{"compound": "ordered Bi2S1.5Te1.5", "system": "ultrathin sheet, under an in-plane biaxial strain of +1.6%", "method": "HSE06 hybrid DFT", "CBM depth below vacuum [eV]": 5.0}
{"compound": "HfSi2", "space_group": "I4/mmm, #139", "method": "r2SCAN meta-GGA", "formation enthalpy [eV per atom]": -0.3}
{"compound": "BaCaHf2O6", "space_group": "P4/mmm, #123", "method": "DFT (PBE)", "formation enthalpy [eV per atom]": -3.3}
{"compound": "Pb2Sn2N3F3", "space_group": "Pmmm, #47", "method": "DFT (PBE)", "formation enthalpy [eV per atom]": -0.5}
{"compound": "MgCdZn2O4", "space_group": "P3m1, #156", "method": "DFT (PBE)", "a [Å]": 3.363, "c [Å]": 10.96, "D_calc [g/cc]": 5.126, "mean nearest-neighbour distance [Å]": 2.017}
{"compound": "SnSi3O8", "space_group": "C2", "method": "DFT-LDA", "remark": "without LO-TO splitting", "highest phonon wavenumber at q = 0 (without LO–TO splitting) [cm^-1]": 1104}
{"compound": "Ru2PtCuAl2", "space_group": "P-4m2, #115", "method": "MACE-MPA-0 (machine-learned potential)", "lowest optical-branch frequency at the BZ center (negative for an imaginary mode) [cm^-1]": -104.8}
{"compound": "VNi3Te8", "system": "ultrathin sheet, under an in-plane biaxial strain of +2.25%", "method": "DFT-LDA", "D(E) averaged from about 0.2 eV below to about 0.2 eV above E_F [states/eV per atom]": 0.704, "DOS spin polarization near E_F [%]": 13.13, "largest local magnetic moment (spin contribution) [μB]": 0.942}
{"compound": "ordered In0.5Ga0.5O", "system": "ultrathin sheet", "method": "r2SCAN meta-GGA", "calculated energy band gap [eV]": 1.3}
{"compound": "CrTiCN", "space_group": "R3m, #160", "method": "DFT (PBEsol)", "remark": "not the ground state", "V/N [A^3/atom]": 9}
{"compound": "cristobalite-type BPO4", "space_group": "I-4, #82", "system": "+0.75% (001) biaxial strain", "method": "r2SCAN meta-GGA", "remark": "without LO-TO splitting", "highest phonon wavenumber at q = 0 (without LO–TO splitting) [cm^-1]": 1132}
{"compound": "ClF3", "space_group": "Cmc2_1, #36", "method": "GW (G₀W₀@PBE)", "calculated energy band gap [eV]": 6.2}
{"compound": "NiSe", "space_group": "P4/nmm, #129", "method": "rev-vdW-DF2", "a [Å]": 3.606, "c [Å]": 5.302, "D_calc [g/cc]": 6.633, "mean nearest-neighbour distance [Å]": 2.363, "min. NN distance for Ni [Å]": 2.363, "experimental value": "NiSe (phase not stated): density 7.2 g/cm³ (300 K)"}
{"compound": "BiAl3O6", "space_group": "Cm, #8", "method": "DFT (PBE)", "V/N [A^3/atom]": 12}
{"compound": "Ga6PAs5", "space_group": "P3m1, #156", "method": "DFT (PBEsol)", "effective mass of electrons [m_e]": 0.04}
{"compound": "WRuSi", "space_group": "F-43m", "method": "MACE-MPA-0 (machine-learned potential)", "V/N [A^3/atom]": 17}
{"compound": "romarchite (SnO)", "system": "-3% (001) biaxial strain", "method": "DFT-LDA", "remark": "without LO-TO splitting", "highest phonon wavenumber at q = 0 (without LO–TO splitting) [cm^-1]": 523}
{"compound": "Ag3Zn3Pb2", "space_group": "Pmm2", "system": "on the lattice of Ag3Zn3Sn2", "method": "r2SCAN+SOC", "D(E) averaged from about 0.2 eV below to about 0.2 eV above E_F [states/eV per atom]": 0.287}
{"compound": "TaS2", "space_group": "P6_3mc, #186", "system": "fixed TaSe2 cell", "method": "PBE+D3(BJ)", "remark": "doubtful", "D(E) averaged from about 0.4 eV below to about 0.4 eV above E_F [states/eV per atom]": 0.647}
{"compound": "vacancy-ordered double perovskite Cs2TeCl6", "system": "uniaxially strained by -1.5% along [110]", "method": "GLLB-SC", "remark": "doubtful", "effective mass of electrons [m_e]": 0.74}
{"compound": "InB3N3P", "space_group": "Pmm2", "method": "PBE+D3(BJ)", "calculated energy band gap [eV]": 0.2}
{"compound": "Mo2SSe3", "system": "sheet, +2.25% biaxial strain in its plane", "method": "DFT-LDA", "remark": "without LO-TO splitting", "highest phonon wavenumber at q = 0 (without LO–TO splitting) [cm^-1]": 411}
{"compound": "elpasolite Cs2LiLaCl6", "method": "r2SCAN meta-GGA", "V/N [A^3/atom]": 31}
{"compound": "GaAlO3", "space_group": "Cm", "method": "HSE06@PBE", "calculated lowest direct band-gap energy E_dir [eV]": 5.130, "experimental value": "GaAlO3 (alloy, R-3c): band gap 6.45 eV (film, XPS energy-loss onset)"}